Q: What does SevenNet-0 (machine-learned potential) give for MnP-type PdGe [Pnma]?
A: The mean atomic volume is 16.6 Å³/atom.
Experiment gives PdGe (Pnma) a volume of 15.75 Å³/atom (diffraction).

Q: What does SevenNet-0 (machine-learned potential) give for Mg2AuAlTe4 [I-42m]?
A: The mean atomic volume is 32.6 Å³/atom.

Q: What does DFT (PBEsol) give for Cu2GaAlSe4 [Ama2]?
A: The mean atomic volume is 21.5 Å³/atom.

Task: estimate the SevenNet-l3i5 (machine-learned potential) result for ReAgF6 [R-3].
Answer: mean atomic volume 17.5 Å³/atom

Task: estimate the PET-OMat-S (machine-learned potential) result for FeMnPt4Ni4 [P4mm] (remark: not the ground state).
Answer: mean atomic volume 12.9 Å³/atom

Q: What does r2SCAN meta-GGA give for RuFe2AlC [P4/mmm] (remark: doubtful)?
A: The mean atomic volume is 11.6 Å³/atom.

Q: What does HSE06 hybrid DFT give for Sr2BiSbO6 [R-3]?
A: The mean atomic volume is 14.8 Å³/atom.

Task: estimate the r2SCAN meta-GGA result for Co4PdPt [Cm] (spin-restricted).
Answer: mean atomic volume 11.8 Å³/atom

Task: estimate the DFT-LDA result for Mo4SeTe7 [P3m1] (-2.4% (0001) biaxial strain).
Answer: mean atomic volume 22.3 Å³/atom

Q: What does r2SCAN meta-GGA give for FeRh2S4 [P-1]?
A: The mean atomic volume is 16.7 Å³/atom.

Task: estimate the PET-OMat-S (machine-learned potential) result for Co2Pt4AuPd [P4mm].
Answer: mean atomic volume 14.8 Å³/atom

Q: What does WC give for MnFe [C2/m]?
A: The mean atomic volume is 10.1 Å³/atom.

Q: What does WC give for Cd3In [Pm-3m] (+1.6% (001) biaxial strain)?
A: The mean atomic volume is 22.5 Å³/atom.

Q: What does r2SCAN meta-GGA give for MnGe2 [I4/mmm] (remark: doubtful)?
A: The mean atomic volume is 15.6 Å³/atom.

Task: estimate the HSE06 hybrid DFT result for Hf3ZrO2 [C2/m].
Answer: mean atomic volume 15.4 Å³/atom

Q: What does DFT-LDA give for Hf3In2 [R-3m] (at 2 GPa)?
A: The mean atomic volume is 20.1 Å³/atom.

Task: estimate the DFT-LDA result for antiperovskite Na3SeH.
Answer: mean atomic volume 17.3 Å³/atom

Q: What does r2SCAN+rVV10 give for HfNbSe2Te2 [C2/m] (-0.5% (100) biaxial strain)?
A: The mean atomic volume is 26.2 Å³/atom.

Task: estimate the HSE12+SOC result for stannite Cu2HgGeS4 [I-42m].
Answer: mean atomic volume 20.1 Å³/atom
In experiments on it, the volume is 19.84 Å³/atom (diffraction).

Task: estimate the HSE06 hybrid DFT result for zirconium dodecaboride (ZrB12) [Fm-3m].
Answer: mean atomic volume 7.7 Å³/atom
In the lab, ZrB12 (Fm-3m) shows a volume of 7.81 Å³/atom (140 K, diffraction).

Task: estimate the r2SCAN meta-GGA result for β-beryllium monoxide (+1% (100) biaxial strain).
Answer: mean atomic volume 7.2 Å³/atom
Experimentally, unstrained BeO (P42/mnm) has a volume of 6.97 Å³/atom (diffraction).

Q: What does DFT (PBEsol) give for Mg2Zr2Mn [I4/mmm] (uniaxially strained by -1% along [110])?
A: The mean atomic volume is 19.9 Å³/atom.

Q: What does EAM (force field) give for Fe7Pt [Pmmm]?
A: The mean atomic volume is 11.6 Å³/atom.

Task: estimate the Stillinger-Weber (force field) result for Cd4Zn2S3Te3 [Cm] (-1% (001) biaxial strain).
Answer: mean atomic volume 26.7 Å³/atom